In2Si2O7 (C2/m) (-3% biaxial strain in the (100) plane) was studied in PET-OMat-S (machine-learned potential), where its volume equals 12.0 Å³/atom. Experiment gives unstrained In2Si2O7 (C2/m) a volume of 11.89 Å³/atom (300 K, diffraction). Within HSE06@PBE, ZrWO5 (I4mm) is found to have a calculated minimum direct band gap of 3.203 eV. A freestanding sheet of TaSnS4 (cell parameters taken from TaSnSe4) was studied in DFT (PBE), where its WF equals 5.81 eV. Within PET-OMat-S (machine-learned potential), Ga4AlP4As (Imm2) ((001) biaxial strain, ε = +1.6%) is found to have an E(ε) − E(0) of 4.060 meV per atom and a mean in-plane stress σ∥ (positive = tensile) of 1.858 GPa. Within DFT (PBE), a sheet of NbMoSe4 is found to have a mean nearest-neighbor separation of 2.564 angstrom, a distance between the outermost atomic planes of 3.376 angstrom, an a of 3.405 angstrom, a b-axis length of 5.898 angstrom and a mean distance between the niobium site and the 6 closest atoms of 2.596 angstrom. Within DFT (PBEsol), NiGa2S2Se2 (C2) is found to have an average DOS within approximately ±0.2 eV of the Fermi level of 0.526 states/eV per atom, an electron spin polarization in an energy window around EF of -56.84 % and a largest on-site spin moment of 1.029 μ_B. CdZn2S3 (R3) ((0001) biaxial strain, ε = +2%) was studied in DFT (PBE), where its a equals 6.995 angstrom, its cell length c equals 19.24 angstrom, its volumetric mass density equals 4.148 g/cm³, its mean nearest-neighbor separation equals 2.407 angstrom, its minimum first-shell coordination distance d_min of Zn equals 2.359 angstrom and its longest center-to-vertex distance in the Zn coordination polyhedron equals 2.448 angstrom. In3B5N8 (P3m1) was studied in DFT-LDA, where its average DOS within approximately ±0.4 eV of the Fermi level equals 0.253 states/eV per atom. Within DFT (PBEsol), InAg3Li4S4 (P-43m) (remark: doubtful: the cell is unstable against strain in DFT) is found to have an elastic tensor component C11 of 75.50 GPa, an elastic tensor component C12 of 43.81 GPa and an elastic tensor component C44 of -7.46 GPa. Within DFT (PBEsol), 2H-silicon carbide (wurtzite input cell) is found to have a volume of 10.3 Å³/atom. In experiments on it, the volume is 10.34 Å³/atom (diffraction). Within MACE-MPA-0 (machine-learned potential), InGaAl2O6 (Cm) ((001) biaxial strain, ε = -0.5%) is found to have a volume of 11.1 Å³/atom. Within SCAN, Al2AsSb (P3m1) is found to have a calculated minimum direct band gap of 0.750 eV. YSc2N3 (C2/m) (+3% biaxial strain in the (100) plane) was studied in DFT (PBE), where its E(ε) − E(0) equals 27.28 meV per atom and its mean in-plane stress σ∥ (positive = tensile) equals 11.34 GPa. SnReS3Se (P3m1) was studied in DFT-LDA, where its average DOS within approximately ±0.2 eV of the Fermi level equals 0.513 states/eV per atom. Cd3GaN (Pm-3m) was studied in LAK, where its calculated VBM–CBM gap equals 0.00 eV. Within EAM (force field), TiAl3-type Pd3Ta is found to have a lowest Γ-point phonon frequency excluding acoustic modes (imaginary reported as negative) of 98.15 1/cm. YIn4N5 (I4/m) was studied in DFT (PBEsol), where its conduction-band effective mass equals 0.09 mₑ. A freestanding sheet of BiSb5Te9 (uniaxially strained in-plane by +1%, normal to a shortest lattice vector) was studied in DFT (PBE), where its EA equals 4.47 eV. Within DFT (PBEsol), NbTiAl10 (R-3) is found to have a volume of 16.0 Å³/atom. Within DFT (PBEsol), CaHfO3 (calcium hafnate) (Pm-3m) (cell parameters taken from CaTiO3) is found to have a calculated VBM–CBM gap of 3.72 eV. β-lithium phosphate (+1.5% biaxial strain parallel to (100), zero out-of-plane strain) was studied in PET-MAD-S 1.6 (machine-learned potential), where its E(ε) − E(0) equals 2.306 meV per atom and its mean in-plane stress σ∥ (positive = tensile) equals 2.488 GPa. Within revPBE, a freestanding sheet of ZrPtS2Se2 (uniaxially strained in-plane by +0.75%, normal to a shortest lattice vector) (remark: doubtful) is found to have an EA of 4.68 eV. Within PET-OMat-S (machine-learned potential), MoWNi (P3m1) is found to have an elastic tensor component C11 of 217.5 GPa, an elastic tensor component C12 of 350.2 GPa, an elastic tensor component C13 of 117.3 GPa, an elastic tensor component C33 of 417.2 GPa and an elastic tensor component C44 of -71.23 GPa. AgBiO3 (R-3) was studied in PET-OMAD-S (machine-learned potential), where its volume equals 14.5 Å³/atom. When AgBiO3 (R-3) is measured, the volume is 14.81 Å³/atom (diffraction). Within DFT (PBE), rock-salt tantalum carbide is found to have a volumetric mass density of 14.26 g/cm³, a mean nearest-neighbor separation of 2.239 angstrom, an a of 4.479 angstrom and a mean distance between the tantalum site and the 6 closest atoms of 2.239 angstrom. Measurements on TaC (Fm-3m) find a density of 14.7 g/cm³ (listed as bulk density) and a = 4.454 Å (NaCl type, powder, 300 K, X-ray diffraction). ordered Ga0.75Al0.25N (R-3m) was studied in PBE+D4 (remark: doubtful), where its orientationally averaged effective hole mass (harmonic average) equals 0.711 mₑ. Within DFT (PBEsol), ordered Hf0.5Ti0.5Se2 (P-4m2) (remark: doubtful: it includes the strain energy of another functional's geometry) is found to have an enthalpy of formation of -0.93 eV per atom. Within DFT (PBEsol), InGa2AlSb4 (Cm) (at 4.5 GPa) is found to have an a of 14.24 angstrom, a b-axis length of 4.290 angstrom, a cell length c of 7.412 angstrom, a volumetric mass density of 5.721 g/cm³, a mean nearest-neighbor separation of 2.601 angstrom and a minimum first-shell coordination distance d_min of In of 2.711 angstrom. Ga2NP (R3m) (cell parameters taken from Al2NP) was studied in DFT (PBEsol), where its average DOS within approximately ±0.2 eV of the Fermi level equals 0.081 states/eV per atom. Within PW91, AlVC2 (R3m) (remark: doubtful: it includes the strain energy of another functional's geometry) is found to have an enthalpy of formation of 0.07 eV per atom. ScAg2Mg (Fm-3m) ((110) biaxial strain, ε = -3.6%) was studied in DFT (PBEsol), where its volume equals 17.5 Å³/atom. LuRu3B2 (P6/mmm) (-1.5% biaxial strain in the (0001) plane) was studied in PET-OMat-S (machine-learned potential), where its E(ε) − E(0) equals 7.463 meV per atom and its mean in-plane stress σ∥ (positive = tensile) equals -6.280 GPa.